Computed values

Formula & Symmetry & Case & expt. & Functional & Result \\
\hline
orthorhombic Ta2WMo2 & Fmmm, orthorhombic & uniaxial strain ε = +1.6% along [001] & - & GGA-PBEsol & lattice constant a 3.175 Å; lattice constant b 4.521 Å; lattice constant c 22.72 Å; density 15.02 g/cm³; mean distance to the nearest neighbour 2.733 Å; shortest distance from Mo to its first shell of neighbours 2.690 Å \\
Li2Ag2Sn2Sb3As & Fmm2 & -2.4% biaxial strain in the (100) plane & - & GGA-PBE & lattice constant a 9.475 Å; lattice constant b 9.193 Å; lattice constant c 12.18 Å; density 5.679 g/cm³; mean distance to the nearest neighbour 2.705 Å; shortest distance from Li to its first shell of neighbours 2.764 Å \\
monoclinic ordered Sn0.5Si0.5O2 & P2, monoclinic & - & - & GGA-PBE & lattice constant a 5.856 Å; lattice constant b 5.149 Å; lattice constant c 9.454 Å; density 3.685 g/cm³; mean distance to the nearest neighbour 1.728 Å; β of the conventional cell 91.40 ° \\
hexagonal ordered W0.5Mo0.5S2 & P-6m2, hexagonal & uniaxial strain ε = +2% along [11-20] & - & rev-vdW-DF2 & lattice constant a 3.173 Å; lattice constant c 12.32 Å; density 6.230 g/cm³; mean distance to the nearest neighbour 2.407 Å; shortest distance from S to its first shell of neighbours 2.404 Å; longest distance from S to its first shell of neighbours 2.427 Å \\
orthorhombic Sn2PF & Pmn21, orthorhombic & - & - & rev-vdW-DF2 & lattice constant a 3.897 Å; lattice constant b 9.934 Å; lattice constant c 4.968 Å; density 4.963 g/cm³; mean distance to the nearest neighbour 2.455 Å \\
orthorhombic ordered Sn0.5Ge0.125Si0.375 & Pmm2, orthorhombic & (010) biaxial strain, ε = +2.4% & - & r²SCAN & lattice constant a 4.344 Å; lattice constant b 4.226 Å; lattice constant c 12.39 Å; density 4.611 g/cm³; mean distance to the nearest neighbour 2.601 Å; shortest distance from Sn to its first shell of neighbours 2.619 Å \\
hexagonal YNiP & P63/mmc, hexagonal & - & - & GGA-PBE & lattice constant a 3.891 Å; lattice constant c 15.49 Å \\
orthorhombic Nd2Co2In & Pbam, orthorhombic & - & - & GGA-PBE & lattice constant a 7.279 Å; lattice constant b 7.331 Å; lattice constant c 4.074 Å \\
Ni4SiGe3 & Pm & +2% uniaxial strain along [010] & - & r²SCAN & lattice constant a 5.247 Å; lattice constant b 3.463 Å; lattice constant c 5.725 Å; density 7.673 g/cm³; mean distance to the nearest neighbour 2.311 Å; shortest distance from Ge to its first shell of neighbours 2.321 Å \\
tetragonal SrHfBi2Sb4 & P4/mmm, tetragonal & (001) biaxial strain, ε = +2% & - & GGA-PBEsol & lattice constant a 5.280 Å; lattice constant c 7.889 Å; density 8.842 g/cm³; mean distance to the nearest neighbour 3.230 Å; shortest distance from Sr to its first shell of neighbours 3.443 Å; longest distance from Sr to its first shell of neighbours 3.945 Å \\
γ-tellurium dioxide & - & - & a = 4.343 Å (single crystal, 296 K, single-crystal X-ray diffraction, on the paper's own axes); TeO2 (tetragonal 422, P41212): density 5990 kg/m³ & GGA-PBE & lattice constant a 4.476 Å; lattice constant b 5.111 Å; lattice constant c 8.820 Å; density 5.254 g/cm³; mean distance to the nearest neighbour 1.899 Å; shortest distance from O to its first shell of neighbours 1.881 Å \\
orthorhombic Ta2W3 & Fmmm, orthorhombic & uniaxial strain ε = +1% along [100] & - & GGA-PBEsol & lattice constant a 3.212 Å; lattice constant b 4.544 Å; lattice constant c 22.53 Å; density 18.45 g/cm³; mean distance to the nearest neighbour 2.737 Å; shortest distance from Ta to its first shell of neighbours 2.778 Å \\
monoclinic In4PAsSb2 & Cm, monoclinic & (001) biaxial strain, ε = +1% & - & GGA-PBEsol & lattice constant a 14.85 Å; lattice constant b 4.464 Å; lattice constant c 7.595 Å; density 5.426 g/cm³; mean distance to the nearest neighbour 2.651 Å; shortest distance from In to its first shell of neighbours 2.558 Å \\
orthorhombic LaLuNi2O6 & Imm2, orthorhombic & spin-restricted & - & GGA-PBEsol & lattice constant a 5.267 Å; lattice constant b 7.521 Å; lattice constant c 5.330 Å; density 8.294 g/cm³; mean distance to the nearest neighbour 1.988 Å \\
NbS2 & - & sheet & - & GGA-PBEsol & lattice constant a 3.323 Å; mean distance to the nearest neighbour 2.461 Å; height between the outermost atoms 3.083 Å; shortest distance from Nb to its first shell of neighbours 2.461 Å; longest distance from Nb to its first shell of neighbours 2.461 Å \\
orthorhombic MnPd3Ge2 & Pnma, orthorhombic & - & a = 6.91, b = 3.146, c = 16.504 Å (on the paper's own axes) & GGA-PBE & lattice constant a 6.949 Å; lattice constant b 3.162 Å; lattice constant c 16.66 Å \\